Simulation summary

Task: estimate the DFT-PBE result for As substituting for O (site 4 of 10) in LaYGeO5 [Pc] (1 in 20).
Answer: d_avg (doped site to nearest atom) 2.304 Å and ΔV_atom/V_atom 5.381 %

Q: What does PET-OMat-S+D3(BJ) (machine-learned potential) give for an isolated sheet of Y2Se3 [No. 166] (1 layer)?
A: The energy of cleavage is 0.32 J/m2.

Q: What does DFT-PBEsol give for HgK4AsP [No. 160]?
A: The density is 3.042 g/cm³, the mean NN distance is 2.928 Å, the unit-cell parameter a is 5.661 Å, the unit cell dimension c is 27.30 Å, the mean nearest-neighbour distance of As is 2.488 Å and the mean nearest-neighbour distance of P is 2.387 Å.

Q: What does DFT-PBE give for PdCs2C2(11-20) surface [No. 164] (11.5 Å film)?
A: The VBM depth below vacuum is 2.19 eV.

Q: What does DFT (LDA) give for the Sb_Ge defect in Ge2SiC [No. 115] (1 in 16) (remark: doubtful: it includes the strain energy of another functional's geometry)?
A: The substitution energy is 1.48 eV.

Q: What does DFT-PBEsol give for the neutral V_Se defect (site 2 of 4) in SnPb2Se3 [No. 10] (24-atom cell, from the pure elements) (remark: doubtful)?
A: The formation energy is 2.09 eV.

Task: estimate the WC result for a (10-10)-oriented film of PdTe2 (about 11 Å thick, with Se for the outermost Te).
Answer: calculated energy gap 0.00 eV

Task: estimate the DFT-PBE result for FeB-type TiSi [No. 62].
Answer: formation energy from the elements -0.77 eV/atom
Experimentally, it has a formation enthalpy of -145 kJ/mol (direct reaction calorimetry).